Computed values

Li3P (space group P63/mmc) by HSE06+D3 -> volume per atom 13 Å³/atom; vs measured: volume = 14.63 Å³/atom (167 K, diffraction)
brownmillerite barium indium oxide by DFT-r2SCAN -> volume per atom 17 Å³/atom; vs measured: volume = 16.97 Å³/atom (diffraction)